Computed values

Formula & Symmetry & Case & Functional & Result & observed \\
\hline
CoC$_4$H$_2$O$_4$·3H$_2$O & P$\bar{1}$, #2 & - & r²SCAN+rVV10 & shear modulus of elasticity 14 GPa; Young's modulus (Y) 38 GPa & - \\
TeBr(30$\bar{1}$) surface & C2/m, #12 & - & r²SCAN+rVV10 & surface energy per unit area 0.16 J/m^2 & - \\
Cu$_3$SiO$_4$ & Cmme, #67 & - & r²SCAN+U & maximum local magnetic moment 0.68 μB; μ$_{0M}$ 0.00 T; energetic preference for ferromagnetism over the lowest-lying alternative ordering -19 meV per magnetic atom & - \\
defect chalcopyrite cadmium gallium telluride & - & - & HSE06+D3 & mean atomic volume 30.5 Å³ per atom & volume 31.32 Å³/atom (diffraction) \\
Ta$_2$Ti$_4$C$_5$ & C2, #5 & non-spin-polarized & DFT (r2SCAN) & mean atomic volume 11.4 Å³ per atom & - \\
Ni$_2$Mn & I4$_1$/amd, #141 & - & DFT (r2SCAN) & mean atomic volume 11.5 Å³ per atom & - \\
CuSr$_2$F$_6$ & Cmce, #64 & - & spin-polarised G0W0 from HSE06 (with r²SCAN+U's spin-orbit coupling added) & conduction band edge spin splitting (HSE06+G0W0 with SOC) 0.81 eV; HSE06+G0W0 band gap with spin-orbit coupling 8.36 eV; onset of unoccupied d states measured from E$_C$ (G0W0+SOC, HSE06 starting point) 0.00 eV & - \\
Al$_3$Fe$_2$ & I4/mmm, #139 & - & PBEsol+DMFT at 600 K with a fixed double counting, paramagnetic & band gap of the paramagnetic state from DMFT 0.0 eV; m*/m$_{DFT}$ from DMFT 1.47; γ per formula unit (DMFT) 19.4 mJ/(mol K²); maximum instantaneous local moment along a single axis (DMFT) 1.65 μB; largest long-lived local moment along one axis in paramagnetic DMFT 0.33 μB & - \\
Rh$_2$Co & Immm, #71 & - & DFT (r2SCAN) & maximum local magnetic moment 2.26 μB; μ$_{0M}$ 1.13 T; modulus of the electron spin polarization P(E$_F$) 11 %; energetic preference for ferromagnetism over the lowest-lying alternative ordering 16 meV per magnetic atom & - \\
Gd$_2$CaO$_4$ & Fd$\bar{3}$m, #227 & - & hybrid DFT (HSE06) & theoretical energy gap 5.36 eV & - \\
rock-salt YP & Fm-3m & (100) surface & r²SCAN+rVV10 & surface energy per unit area 0.97 J/m^2 & - \\
Zn$_2$Ir$_3$Si & P$\bar{3}$m1, #164 & - & DFT (r2SCAN) & mean atomic volume 13.2 Å³ per atom & - \\
CdBeGe$_2$As$_4$ & I$\bar{4}$, #82 & start: r²SCAN & GW (G0W0 from r²SCAN) & theoretical energy gap 1.12 eV & - \\
NaYMnWO6 & P21 & - & r²SCAN+U & heat of formation -2.70 eV per atom & - \\
BiIn$_2$Pt$_9$ & P4/mmm, #123 & - & DFT (r2SCAN) & heat of formation -0.32 eV per atom & - \\
V$_{12}$O$_{29}$ & C2/m, #12 & - & r²SCAN+U & heat of formation -2.29 eV per atom & - \\